First-principles data

TiTaV2Ge2 in P4mm was studied in DFT-LDA, where its volume equals 15 Å³ per atom.
Within MACE-MPA-0 (machine-learned potential), In₃Zr₆CAs₂ in Cm, no. 8 is found to have a bulk modulus of 96 GPa.
Within r2SCAN meta-GGA, ZrRu3B in Pm-3m is found to have an electron-phonon coupling constant λ of 0.224 and an electrons' mean free path at 300 K of 16.33 nm.
Nb₂Ta₃VC₆ in P3m1, no. 156 was studied in revTPSS, where its volume equals 11 Å³ per atom.
ZnAg₂SiS₂Te₂ in C2, no. 5 was studied in TM, where its hole mass (harmonic mean over directions) equals 0.855 m_e.
HgN2 in C2/m was studied in r2SCAN meta-GGA, where its mean electron mass equals 0.19 electron masses.
Within GGA-PBEsol, W₆MoTa in Cmmm, no. 65 is found to have an energy of formation of -0.1 eV per atom.
Fe₅Mn₃ in R32, no. 155 was studied in GGA-PBEsol, where its energy of formation equals 0.1 eV per atom.
Within DD-r2SCANH, CdGaCsBr₆ in P312, no. 149 (on the lattice of CsScCdBr6) is found to have a calculated smallest direct gap of 5.282 eV.
Within GGA-PBEsol, HfLu₂O₅ in C2/c, no. 15 is found to have a volume of 13 Å³ per atom.
Within SCAN+rVV10, AgCu₃Cs₄Po₄ in I4̄2m, no. 121 (remark: doubtful: it includes the strain energy of another functional's geometry) is found to have an energy of mixing from CsAgPo and CsCuPo in the P4/nmm structure of 6.178 meV/atom.
CuNaAsO₄ in I4̄, no. 82 was studied in GGA-PBEsol, where its net moment equals 0.1 μB per atom.
Within DFT-LDA, MoSn2Se6 in C2/m is found to have a net moment of 0.0 μB per atom.
Within SOGGA, Na2CdSTe in P3m1 (+1.12% shear strain between [1-100] and [0001]) is found to have a lowest optical phonon at the zone centre (negative if imaginary) of 79.96 cm⁻¹.
SiO₂ in C2, no. 5 (-1.6% biaxial strain in the (010) plane) was studied in r2SCAN meta-GGA, where its volume equals 15 Å³ per atom. In experiments on unstrained SiO2 (P3121), the volume is 12.58 Å³/atom (diffraction).
Within GAM, Ca₂SrNAs in P4/mmm, no. 123 (remark: doubtful: the gap is so narrow that the bands may be crossed or inverted) is found to have a calculated smallest direct gap of 0.091 eV.
Within DD-r2SCANH, skippenite (Bi₂Se₂Te) in R3̄m, no. 166 (+1.5% biaxial strain in the (0001) plane) is found to have a calculated band gap of 1.1 eV. In experiments on unstrained Bi2Se2Te (alloy, R-3m), the band gap is 0.25 eV (ARPES at 10-80 K).
Within HSE06 hybrid DFT, ThLi₂Rb₂O₄ in C2/m, no. 12 is found to have an energy of formation of -2.3 eV per atom.
Within DD-r2SCANH, BaAu2SiTe3Se in P1 (-0.8% uniaxial strain along [100]) is found to have a calculated smallest direct gap of 1.648 eV.
Pt₂Ir in P3̄m1, no. 164 was studied in r2SCAN meta-GGA, where its elastic Debye temperature equals 301.5 K.
Within vdW-DF3-opt2, YPb2 in Cmcm (+1.5% biaxial strain in the (100) plane) is found to have a calculated band gap of 0.0 eV.
Within DFT-LDA, BeNaSb in P6̄m2, no. 187 (remark: without LO-TO splitting) is found to have a top optical phonon of 542 cm⁻¹.
Within DFT-LDA, GaCoMn in I4mm, no. 107 is found to have a net moment of 1.2 μB per atom.
Within GGA-PBEsol, ZnCoLu in Imma, no. 74 is found to have an energy of formation of -0.3 eV per atom.